First-principles data

Q: What does LDA give for NaCaBN2 [I-4m2]?
A: The volume is 16.9 Å³ per atom.

Q: What does PBEsol give for HfTi2ZrO8 [Imm2]?
A: The volume is 11.4 Å³ per atom.

Q: What does MS-PBEl give for LaAuGa2 [R-3m] (-3% biaxial strain in the (0001) plane)?
A: The volume is 21.3 Å³ per atom.

Task: estimate the PBEsol result for ferroelectric lithium metatantalate (under biaxial strain of -0.8% in the (10-10) plane).
Answer: volume 10.4 Å³ per atom
Measurements on unstrained LiTaO3 (R3c) find a volume of 10.56 Å³/atom (diffraction).

Task: estimate the vdW-DF3-opt2 result for Hf2ZrRh [P4/mmm].
Answer: volume 19.3 Å³ per atom

Q: What does r2SCAN give for Ru2Ir [P-6m2]?
A: The volume is 13.7 Å³ per atom.

Task: estimate the r2SCAN result for CsRbCa2Sb2 [P4mm].
Answer: volume 42.5 Å³ per atom

Q: What does PET-OMAD-S (machine-learned potential) give for Hg2Zn4S3Se3 [P3m1] (-1% axial strain in the [0001] direction)?
A: The volume is 22.6 Å³ per atom.

Task: estimate the PBEsol result for wurtzite GaP [P63mc] (at 0.5 GPa).
Answer: volume 19.9 Å³ per atom
Measurements on GaP (F-43m) at ambient pressure find a volume of 20.24 Å³/atom (diffraction).

Q: What does HSE06 give for La3Y3Zn3AlIn2 [Imm2]?
A: The volume is 26.6 Å³ per atom.

Task: estimate the r2SCAN result for K2CaSnGeS4 [Cm].
Answer: volume 26.3 Å³ per atom

Task: estimate the PBEsol result for IrPdGeSi [Pmn2_1].
Answer: volume 14.9 Å³ per atom

Task: estimate the LDA result for AsSeBr [P2_1/m].
Answer: volume 24.6 Å³ per atom

Task: estimate the HSE06 result for W2CuCS2 [P3m1].
Answer: volume 14.2 Å³ per atom

Q: What does r2SCAN give for Ba2MgMoO6 [Fm-3m]?
A: The volume is 13.3 Å³ per atom.

Task: estimate the rVV10 result for H2Sn2SOI2 [Cm].
Answer: volume 24.8 Å³ per atom